V3Ru4Ni (I4/mmm), (100) surface, 8.4 Å film
functional: hybrid DFT (HSE06)
computed VBM–CBM gap: 0.00 eV

(010) orthorhombic VWO4 surface (#31), 9.4 Å thick
functional: MVS
computed VBM–CBM gap: 0.00 eV

(001) monoclinic In2Ba2O5 surface (#12), 11.9 Å thick
functional: DFT (PBEsol)
computed VBM–CBM gap: 1.15 eV
expt.: In2Ba2O5 (Ima2): optical gap = 2.94 eV (at an unstated temperature, by diffuse reflectance spectroscopy, on a polycrystal)

SnMn3, (10-10) surface slab, about 9 Å thick, with lead in place of the outermost tin
functional: HSEsol
computed VBM–CBM gap: 0.00 eV